## VFe in Pm-3m
r²SCAN results
remark: doubtful
density of states within about 0.2 eV of the Fermi level: 0.895 states/eV per atom
mean Fermi velocity: 3.701 10⁵ m/s
spin polarisation near the Fermi level: 18.16 %
shear modulus (Hill average): 100.6 GPa
Young's modulus (Hill average): 233.8 GPa
elastic constant C11: 248.2 GPa
expt.: shear modulus = 65.6 GPa (ultrasonic pulse-echo)

## monoclinic CGe₂Pb₂ in Cm, No. 8
PET-OMAD-S (machine-learned potential) results
volume: 23.1 Å³ per atom

## galena (PbS) in Fm-3m, +0.75% biaxial strain in the (001) plane
GGA-PBE results
remark: without LO-TO splitting
highest zone-center phonon: 39 cm⁻¹
expt.: unstrained PbS (Fm-3m): highest zone-centre phonon = 65.04 cm⁻¹ (300 K, zone-centre TO phonon)

## tetragonal HfO₆RuSr₂ in P4/mbm, No. 127
LAK results
remark: doubtful: it includes the strain energy of another functional's geometry
formation energy: -2.89 eV per atom

## tetragonal HfO₅W in I4mm, No. 107
PET-OMAD-S+D3(BJ) (machine-learned potential) results
volume: 19.0 Å³ per atom

## A15 Nb3Ge in Pm-3n
PET-OMat-S (machine-learned potential) results
shear modulus (Hill average): 62.75 GPa
Young's modulus (Hill average): 166.6 GPa
elastic constant C11: 256.0 GPa
elastic constant C12: 113.1 GPa
elastic constant C44: 57.56 GPa
Poisson's ratio (Hill average): 0.327

## trigonal Se in P3₂21, No. 154, under biaxial strain of +2.4% in the (0001) plane
PET-MAD-S 1.6+D3(BJ) (machine-learned potential) results
remark: doubtful: it relaxed to a cell whose proportions differ from the given one's by over 8%
energy relative to the unstrained cell: 1.398 meV/atom
mean in-plane stress, positive in tension: 0.319 GPa

## monoclinic HfO₈TiZr₂ in Cm, No. 8, uniaxial strain ε = -1.2% along [100]
r²SCAN results
lattice constant a: 10.95 Å
lattice constant b: 3.970 Å
lattice constant c: 7.909 Å
density: 5.515 g/cm³
mean distance to the nearest neighbour: 2.009 Å
shortest distance from Ti to its first shell of neighbours: 1.932 Å

## orthorhombic MoNb₂S₈W in Pmm2, No. 25, under biaxial strain of +1% in the (010) plane
r2SCAN+rVV10 results
longest distance from Mo to its first shell of neighbours: 2.444 Å
strain normal to the (010) plane: -0.588 %

## Ta2S5 in Pbam
DFT-LDA results
formation energy: -0.80 eV per atom

## monoclinic S₂Se₂Te₂Ti₃ in C2/m, No. 12
rev-vdW-DF2 results
mean distance from the Ti site to its 6 nearest neighbours: 2.583 Å

## monoclinic MoP₃SbW in Cm, No. 8
GGA-PBEsol results
formation energy: -0.32 eV per atom

## half-Heusler HfNiSi
GGA-PBEsol results
hole mass (harmonic mean over directions): 0.687 m_e
shear modulus (Hill average): 93.08 GPa
Young's modulus (Hill average): 236.5 GPa
elastic constant C11: 298.2 GPa
elastic constant C12: 108.5 GPa

## orthorhombic Al₃Ni in Cmmm, No. 65
AM05 results
volume: 13.9 Å³ per atom

## trigonal Al₂LuO₆Y in P3̄m1, No. 164, under biaxial strain of +0.8% in the (101̄0) plane
HSE06@PBE results
calculated band gap: 5.23 eV

## orthorhombic Ba₂O₆ScTa in Pmm2, No. 25, uniaxial strain ε = +3% along [100]
GGA-PBE results
energy relative to the unstrained cell: 9.142 meV/atom
uniaxial stress, positive in tension: 6.656 GPa